DFT results

sudovikovite (PtSe2) (+1% uniaxial strain along [11-20]) was studied in DFT (LDA), where its mean atomic volume equals 19.8 Å^3/atom. In experiments on unstrained PtSe2 (P-3m1), the volume is 20.18 Å³/atom (diffraction).